## Pt3PdSr4As4 (C2)
optB88-vdW results
remark: doubtful: it includes the strain energy of another functional's geometry
formation enthalpy: -1.03 eV atom⁻¹

## YCo4Ga (F-43m)
PBEsol results
magnetic moment per atom: 0.66 μB/atom
observed: YCo4Ga (alloy, P6/mmm): saturation moment per atom 0.7167 μB (4 K, magnetisation to 9 T)

## AuRh2Zr (P4/mmm)
rev-vdW-DF2 results
lowest zone-center optical phonon frequency (negative if imaginary): 123.1 cm^-1

## InY3Mg2 (P-3m1)
MACE-MPA-0 (machine-learned potential) results
volume: 27.1 Å^3/atom